{"formula": "tetragonal lanthanum niobate", "xc": "MACE-MPA-0 (machine-learned potential)", "volume [Å³ per atom]": 14.5, "experiment": "LaNbO4 (C2/c): volume 13.85 Å³/atom (diffraction)"}
{"formula": "Ti2NiSi2", "sg": "P4/mbm", "xc": "DFT-LDA", "volume [Å³ per atom]": 13.3}
{"formula": "ordered CdSn0.5Ge0.5P2", "sg": "I-4", "case": "(100) in-plane biaxial strain of +2.4%", "xc": "HSE", "volume [Å³ per atom]": 24.5}
{"formula": "YTeI", "sg": "Pmmn", "xc": "HSE06+D3", "volume [Å³ per atom]": 39.2}
{"formula": "HfIn6", "sg": "Fm-3m", "xc": "rMS-RPBEl", "volume [Å³ per atom]": 25.1}
{"formula": "ordered In0.4Al0.6P", "sg": "I-4m2", "xc": "r²SCAN", "volume [Å³ per atom]": 22.5}
{"formula": "Ca3Al2Te6", "sg": "R3", "case": "(0001) in-plane biaxial strain of -2%", "xc": "r²SCAN", "remark": "doubtful: it relaxed to a cell whose proportions differ from the given one's by over 8%", "volume [Å³ per atom]": 40.9}
{"formula": "TiS", "sg": "P-6m2", "xc": "GFN1-xTB (tight binding)", "volume [Å³ per atom]": 15.7, "experiment": "TiS (R-3m): volume 14.86 Å³/atom (diffraction)"}
{"formula": "RuCu2Al", "sg": "F-43m", "xc": "HSE", "volume [Å³ per atom]": 12.6}
{"formula": "KPN2", "sg": "Fd-3m", "xc": "PET-OMat-S (machine-learned potential)", "volume [Å³ per atom]": 13.1}
{"formula": "LaHfNi2", "sg": "Amm2", "xc": "r²SCAN", "volume [Å³ per atom]": 19.0}
{"formula": "WPd3In2", "sg": "P4/mmm", "xc": "AM05", "volume [Å³ per atom]": 16.2}
{"formula": "PtCuSb2", "sg": "P-3m1", "xc": "PET-OMAD-S (machine-learned potential)", "volume [Å³ per atom]": 19.9}
{"formula": "Cd2HfO4", "sg": "C2/m", "xc": "PET-MAD-S 1.6 (machine-learned potential)", "volume [Å³ per atom]": 13.4}
{"formula": "Pt6ZnGa", "sg": "Cmmm", "xc": "SCAN+rVV10", "volume [Å³ per atom]": 14.4}
{"formula": "YNaSSe", "sg": "Cmmm", "xc": "r2SCAN+SOC", "volume [Å³ per atom]": 24.0}